Computed values

DFT-PBEsol predicts that Sr2ZrSnO6 in P4mm has a mean atomic volume of 14 A^3/atom. MACE-MPA-0 (machine-learned potential) predicts that cobalt monosilicide in Fm-3m, No. 225 has a mean atomic volume of 13 A^3/atom. DFT-PBE predicts that FeCo<sub>2</sub>NiAl<sub>8</sub> in P4/mmm, No. 123 (at 4 GPa) has a mean atomic volume of 15 A^3/atom. DFT-PBEsol predicts that Sc<sub>2</sub>AlN<sub>3</sub> in P-3m1, No. 164 (P3m1 order with 17% unlike pairs) has a mean atomic volume of 10 A^3/atom. PW91 predicts that Sc<sub>2</sub>GaAlO<sub>6</sub> in P-6m2, No. 187 (-3.6% biaxial strain in the (0001) plane) has a mean atomic volume of 11 A^3/atom. DFT-PBE gives fcc copper a mean atomic volume of 12 A^3/atom. Experiment gives it a volume of 11.81 Å³/atom (diffraction). DFT-PBE gives wurtzite InSb in P63mc (-1.6% biaxial strain in the (0001) plane) a mean atomic volume of 36 A^3/atom. Experiment gives unstrained InSb (F-43m) a volume of 33.85 Å³/atom (diffraction). DFT-PBE predicts that B2 iron monoaluminide has a mean atomic volume of 12 A^3/atom. In experiments on FeAl (Pm-3m), the volume is 12.32 Å³/atom (diffraction). PBEsol+D3(BJ) gives PbSi<sub>2</sub>C<sub>3</sub> in Imm2, No. 44 (+1.6% uniaxial strain along [010]) a mean atomic volume of 12 A^3/atom. PET-OMAD-S (machine-learned potential) gives NaAgB2Se4 in I422 a mean atomic volume of 18 A^3/atom. PET-OMat-S (machine-learned potential) predicts that Cu<sub>2</sub>Co<sub>3</sub>Ni<sub>3</sub> in P-4m2, No. 115 has a mean atomic volume of 11 A^3/atom. PET-OMat-S (machine-learned potential) predicts that TaCo<sub>2</sub>Ag in Fm-3m, No. 225 has a mean atomic volume of 14 A^3/atom. r2SCAN+D3(BJ) predicts that W4S5Se3 in Pm (+1% biaxial strain in the (001) plane) has a mean atomic volume of 19 A^3/atom. DFT-PBEsol gives HfRu<sub>2</sub>N<sub>3</sub> in P-3m1, No. 164 a mean atomic volume of 10 A^3/atom. DFT-PBEsol predicts that α-gallium oxide has a mean atomic volume of 10 A^3/atom. When Ga2O3 (C2/m) is measured, the volume is 10.44 Å³/atom (273 K, diffraction). revPBE predicts that fcc palladium has a mean atomic volume of 16 A^3/atom. Experimentally, it has a volume of 14.75 Å³/atom (diffraction).